With PET-OMAD-S+D3(BJ) (machine-learned potential), we obtain for hexagonal Mo₃WS₈ (P6̄m2) (remark: without LO-TO splitting) an ω_max(Γ) of 470 cm^-1.
Calculations on NbIr (Pmma) with PBEsol yield a DOS within ~0.2 eV of EF of 0.982 states/eV per atom, an isotropically averaged Drude plasma energy of 6.448 eV and a direction-averaged resistivity scaling figure of merit (ρ0λ) of 6.815 10⁻¹⁶ Ω m².
With PBEsol, we obtain for rhombohedral Bi₆LiSe₈ (R3̄) (at the lattice parameters of LiMo₆Se₈) a calculated Eg of 0.00 eV.
With PBEsol+SOC, we obtain for cubic RbCl (Pm3̄m) ((110) in-plane biaxial strain of -0.5%) a calculated Eg of 4.96 eV. Measurements on unstrained RbCl (Fm-3m) find a band gap of 8.5 eV.
With LDA, we obtain for rhombohedral CdRuPBi (R3m) (remark: doubtful: it includes the strain energy of another functional's geometry) a ΔEf of 0.09 eV per atom.
With PBE, we obtain for trigonal Pb₃C₂Ge (P3m1) ((0001) in-plane biaxial strain of +1.5%) an atomic volume of 24.1 A^3/atom.
Calculations on trigonal CSi₁₁ (P3m1) with GFN1-xTB (tight binding) yield a DOS within ~0.4 eV of EF of 0.090 states/eV per atom.
Calculations on an ultrathin sheet of Tl₂O (under an in-plane biaxial strain of +1.5%) with PBE+SOC yield a CBM depth below vacuum of 3.53 eV.
Calculations on tetragonal Pb₂Cs₂Cl₃Br₃ (P4̄m2) with rSCAN (remark: doubtful: it includes the strain energy of another functional's geometry) yield an energy per atom referenced to the Pmmm atomic arrangement of 6.901 meV atom⁻¹.
With PET-MAD-S 1.6 (machine-learned potential), we obtain for cubic ZrSi (F4̄3m) a ΔE relative to Pnma of 1426 meV atom⁻¹.
Calculations on zinc-blende GaP with PBEsol yield a ΔEf of -0.38 eV per atom. Measurements on GaP (F-43m) find a formation enthalpy of -100.4 kJ/mol (zincblende, 298.15 K).
With PBE+D3(BJ), we obtain for hexagonal In₂SeS (P6̄m2) ((0001) in-plane biaxial strain of -1.5%) an out-of-plane strain ε⊥ for the (0001) orientation of 1.027 %.
Calculations on tetragonal Au₃Se₂ (P4̄2₁m) with r2SCAN+rVV10 yield a calculated Eg of 0.00 eV.
With PET-OMat-S (machine-learned potential), we obtain for orthorhombic Al₄CuNi (Cmmm) a ΔEf of -0.23 eV per atom.
Calculations on orthorhombic Zr₂PbBaO₆ (Amm2) with MACE-MPA-0+D3(BJ) (machine-learned potential) (remark: without LO-TO splitting) yield an ω_max(Γ) of 722 cm^-1.
With PBE, we obtain for thortveitite-type Mg₂As₂O₇ ((010) in-plane biaxial strain of -1.5%) a lattice parameter a of 6.548 Å, a lattice parameter b of 8.789 Å, a lattice parameter c of 4.757 Å, a D_calc of 3.874 g/cm3, a mean NN distance of 1.766 Å and a minimum first-shell distance around O of 1.692 Å. When Mg2As2O7 (C2/m) is measured, a = 6.567, b = 8.524, c = 4.739 Å (X-ray diffraction, on the paper's own axes). When unstrained Mg2As2O7 (thortveitite type, C2/m) is measured, the density is 4.004 g/cm³ (X-ray density).
With PBEsol, we obtain for monoclinic Bi₄PO₄I (C2/m) an atomic volume of 19.3 A^3/atom.
Calculations on rhombohedral Hg₇S₂Se₅ (R3m) with Stillinger-Weber (force field) yield an incompressibility of 56 GPa.
Calculations on monoclinic Al₃GaP₂As₂ (Pm) (under uniaxial strain of +2.4% in the [001] direction, other dimensions fixed) with LDA (remark: doubtful) yield a CBM effective mass of 0.14 m0.
Calculations on In2Al4NAs5 (P3m1) with GFN1-xTB (tight binding) yield an atomic volume of 21.2 A^3/atom.
With AM05, we obtain for monoclinic Ga₈P₃As₃Sb₂ (Pm) (remark: doubtful: it includes the strain energy of another functional's geometry) a ΔEf of -0.26 eV per atom.
Calculations on tetragonal GeS₂ (P4₂/nmc) with r2SCAN+rVV10 yield a calculated min. direct gap of 1.633 eV.
Calculations on tetragonal Pd₃Co₂Fe₂ (I4mm) with LDA yield a magnetic moment of 1.45 μ_B/atom.
With HSE06, we obtain for trigonal ZrSiC₂ (P3m1) ((0001) in-plane biaxial strain of -1%) a calculated min. direct gap of 1.254 eV.